## Ga₂AlN₃ in P3m1, -1.6% biaxial strain in the (10-10) plane
DFT-PBEsol results
calculated direct band gap: 2.429 eV
observed: Ga2AlN3 (alloy, P63mc): band gap = 4.09 eV (film, photoluminescence peak)

## C40 WSi₂
SCAN results
calculated direct band gap: 0.937 eV

## CuAgCl₂ in P4̄m2, at 4 GPa
PBE+D4 results
calculated direct band gap: 0.205 eV

## 1T-SnSe2 in P-3m1
GW (G0W0 from PBE) results
calculated direct band gap: 1.327 eV
observed: smallest direct gap = 1.97 eV (CdI2 type, single crystal, 77 K, allowed direct transitions, optical absorption edge)

## ordered Ge₀.₂₅Si₀.₇₅ in R3m, +1% biaxial strain in the (0001) plane
DFT-PBE results
calculated direct band gap: 0.839 eV